According to HSE06+D3(BJ), a sheet of Po3Bi2 (R-3m) (3 layers) has an electron affinity of 4.6 eV. In the lab, Pt3Sn (Pm-3m) shows a volume of 16.00 Å³/atom (diffraction). At the PET-OMat-S (machine-learned potential) level, L12 Pt3Sn shows a volume of 17 Å³/atom. According to DFT-r2SCAN, the Mn_Fe defect (next to 4 Co, 4 Fe and 4 Pd) in Co2 Fe5 Ni1 Pd2 (No. 123) (doped with 20% manganese) (remark: doubtful: the k-mesh, or the interpolation on it, may be too coarse) has a net spin moment of the cell of 20.72 μB. At the OFR2 level, Co5 Ga6 (No. 71) shows a density of states within about 0.4 eV of the Fermi level of 0.517 states/eV per atom.